Calculated properties

Ni2GaAl2 in P3m1 | PBEsol+SOC | average DOS within approximately ±0.2 eV of the Fermi level 0.270 states/eV per atom
SrLi3AuSb2 in R3m | PBEsol | average DOS within approximately ±0.2 eV of the Fermi level 0.075 states/eV per atom
GaSbN2 in P3m1, cell parameters taken from GaAlN2 | PBEsol | average DOS within approximately ±0.2 eV of the Fermi level 0.308 states/eV per atom | Fermi-surface average of v_F 4.340 10⁵ m/s
zinc-blende ZnS in F-43m, at 3 GPa | PBE | volume 19.5 A^3/atom; vs observed: ZnS (F-43m) at ambient pressure: volume 19.78 Å³/atom (diffraction)
HfGeTi2O8 in P422 | PBEsol | calculated energy gap 0.39 eV
Ge2ZrSnO6 in R3m, at 9 GPa | PBEsol | ΔV/V -7.176 %
TiSn2S5Se in P3m1, uniaxial strain ∥ [0001]: +1.5% | PBE+D3(BJ) | ⟨ε_⊥⟩ -0.119 %
Ni2PBr in R3m | LDA | net spin moment 0.06 Bohr magnetons per atom
Y3Hf3CoHg2 in Amm2 | RPBE | average DOS within approximately ±0.2 eV of the Fermi level 1.258 states/eV per atom
W2Mo8Ru4Co in P42/mnm | PBE | maximum atom-resolved spin moment 0.000 μB
RhCo in Pm-3m | PBE | net spin moment 1.59 Bohr magnetons per atom
In2GaP2Bi in P3m1, -1.5% equibiaxial strain in (0001) | r2SCAN | lattice parameter a 4.211 Å | unit-cell parameter c 10.56 Å | theoretical density 5.841 g/cm³ | mean nearest-neighbour distance 2.510 Å | distance from indium to the closest atom in its first coordination shell 2.565 Å | maximum first-shell bond length around indium 2.904 Å
Mg2ZnO3 in P-3m1, +3% equibiaxial strain in (0001) | GW (G0W0@PBEsol) | calculated smallest direct gap 4.958 eV
YRe2SiC in Cmcm, at 2 GPa | PW91 | average DOS within approximately ±0.2 eV of the Fermi level 0.440 states/eV per atom
InAlO3 in R3c | WC | calculated smallest direct gap 2.384 eV
Ga4Te3S in P3m1, -3% equibiaxial strain in (0001) | PBE+D3 | volume 27.6 A^3/atom